DFT results

* Al3Fe (Pm-3m), -3.6% biaxial strain in the (110) plane: DFT-PBE (remark: doubtful) calculated density 4.331 g/cc, mean nearest-neighbour distance 2.587 Å, shortest Fe nearest-neighbour distance 2.587 Å, d_max from Fe to its first coordination shell 2.770 Å, (110) out-of-plane strain 3.228 % [experimental value: unstrained Al3Fe (monoclinic, C2/m): density = 3.95 g/cm³]
* zincblende GaN: DFT-PBEsol lattice constant a 4.499 Å, calculated density 6.107 g/cc, mean nearest-neighbour distance 1.948 Å [experimental value: a = 4.5 Å (zincblende, 298 K), density = 6.095 g/cm³ (zincblende)]
* Ag2PdSn (Pm), -1.5% biaxial strain in the (100) plane, other dimensions held: DFT-r2SCAN mean nearest-neighbour distance 2.798 Å, shortest Sn nearest-neighbour distance 2.772 Å, d_max from Sn to its first coordination shell 3.098 Å
* rocksalt NbC, +1.5% biaxial strain in the (001) plane: DFT-PBE lowest optical-branch frequency at the BZ center (negative for an imaginary mode) 473.5 cm⁻¹
* ScBiIn2O6 (P-3m1), on the lattice of YBiIn2O6: HSEsol theoretical minimum direct band gap 3.135 eV
* Pb2SnHg2S5 (R3m): revPBE theoretical minimum direct band gap 0.608 eV
* cubic perovskite SrTiO3, -3% uniaxial strain along [001]: DFT-PBEsol lowest optical-branch frequency at the BZ center (negative for an imaginary mode) -148.9 cm⁻¹, orientationally averaged electronic relative permittivity ε_r,∞ 6.348 [experimental value: unstrained SrTiO3 (Pm-3m): electronic permittivity = 6.1 (from refractive index squared)]
* Ni2In3 (P-3m1), at 3 GPa: DFT-PBE theoretical E_g 0.00 eV
* Sn4Ge4Te9S3 (P1), -1.5% uniaxial strain along [100]: rVV10 lattice constant a 7.654 Å, cell length b 8.061 Å, c 10.73 Å, calculated density 5.183 g/cc, mean nearest-neighbour distance 2.575 Å, shortest S nearest-neighbour distance 2.279 Å
* BeZnSnGeP4 (I-4), +1.5% shear strain between [001] and [110]: DFT-PBEsol effective mass of electrons 0.46 m₀
* GeSi2 (P3m1), -2% uniaxial strain along [0001]: GW (G₀W₀@PBE) theoretical minimum direct band gap 1.407 eV
* rocksalt TaC (Fm-3m): DFT (LDA) density of states within about 0.2 eV of the Fermi energy 0.308 states/eV per atom, ⟨v_F⟩ 9.682 10⁵ m/s, shear modulus (VRH average) 239.1 GPa, Young's modulus (Voigt–Reuss–Hill average) 587.2 GPa, elastic stiffness constant C11 813.0 GPa, elastic stiffness constant C12 133.7 GPa [experimental value: shear modulus = 220 GPa (B1, 300 K), Young's modulus = 560 GPa, C11 = 550 GPa (B1, single crystal, neutron data), C12 = 150 GPa (B1, single crystal, neutron data)]
* W2SSe3 (P3m1): PBE+D3(BJ) ΔE_f -0.65 eV per atom
* SnGe3S2Se2 (Imm2), at 0.5 GPa: DFT-PBE d_max from S to its first coordination shell 2.468 Å, relative change in volume ΔV/V_0 -2.780 %
* VNbO4 (P21/c): HSEsol maximum atom-resolved spin moment 1.476 μB
* ZrTa (P-3m1): PET-OMAD-S (machine-learned potential) lowest optical-branch frequency at the BZ center (negative for an imaginary mode) -46.17 cm⁻¹
* CdIn2SnSb4 (Cm), +1.5% biaxial strain in the (001) plane: DFT-PBE (remark: doubtful) density of states within about 0.2 eV of the Fermi energy 0.048 states/eV per atom
* InSe, two-dimensional crystal, +3% biaxial strain in its plane: PBE0@PBE ionization potential (IP) 6.61 eV
* NiGe (P63/mmc): MACE-MPA-0 (machine-learned potential) volume 14.3 Å³ per atom [experimental value: NiGe (Pnma): volume = 13.40 Å³/atom (diffraction)]
* Nb3Ru2Al7 (Fmmm), -0.5% biaxial strain in the (100) plane: MACE-MPA-0 (machine-learned potential) volume 15.7 Å³ per atom
* CaGa2ZrO6 (R32): DFT-PBEsol calculated density 5.692 g/cc, mean nearest-neighbour distance 1.992 Å, lattice constant a 5.379 Å, c 12.81 Å, average of the 3 shortest interatomic distances from the Ca site 2.223 Å
* Li4SbNbO6 (C2): DFT-PBE theoretical E_g 2.40 eV
* Mg2PI (R3m): PBE+D3(BJ) (remark: doubtful) orientationally averaged electronic relative permittivity ε_r,∞ 5.735
* Sr2AlSbO6 (Fm-3m), +2.25% uniaxial strain along [110], other dimensions held: DFT-PBE lowest optical-branch frequency at the BZ center (negative for an imaginary mode) -100.5 cm⁻¹, orientationally averaged electronic relative permittivity ε_r,∞ 4.058, zero-frequency electronic refractive index (directional average) 2.014